CoZn (space group Pm-3m) | DFT (LDA) (remark: without LO-TO splitting) | highest-frequency Γ mode without LO–TO splitting: 281 cm^-1
trigonal MgS4Zn3 (space group P3m1, trigonal), constrained to the MgCd3S4 lattice | GLLB-SC | calculated direct gap Eg,dir: 2.949 eV [lab value: Zn0.75Mg0.25S (alloy, P63mc): band gap 3.95 eV (film, 300 K, optical transmission)]
monoclinic IPS (space group C2/m, monoclinic) | HSE06+D3(BJ) (remark: without LO-TO splitting) | highest-frequency Γ mode without LO–TO splitting: 502 cm^-1
TaNbCo2Si2 (space group P-4m2) | MACE-MPA-0 (machine-learned potential) | frequency of the lowest Γ-point optical mode (negative values denote imaginary frequencies): 113.5 cm^-1
monoclinic In2NbO8Ta (space group P2, monoclinic) | DFT-r2SCAN | hole effective mass (harmonic mean over directions): 1.996 m_e | maximum zone-centre vibrational frequency of the computational cell: 814.8 cm^-1 | enthalpy of mixing ΔH_mix from the P2/c end members InTaO4 and InNbO4: -0.043 meV/atom
tetragonal GaO2SeY (space group P4mm, tetragonal) | QSGW | calculated electronic band gap: 3.4 eV
orthorhombic CaFH3K2 (space group Immm, orthorhombic), biaxially strained by +0.5% in the (001) plane | DD-r2SCANH | calculated direct gap Eg,dir: 6.502 eV
rhombohedral BaCu3 (space group R-3m, rhombohedral), constrained to the BaPt3 lattice | DFT-r2SCAN | basal-plane ρe-ph at 300 K: 18.84 μΩ-cm | c-axis ρe-ph at 300 K: 64.04 μΩ-cm | e-ph coupling constant: 0.400 | conduction-electron mean free path at 300 K: 7.336 nm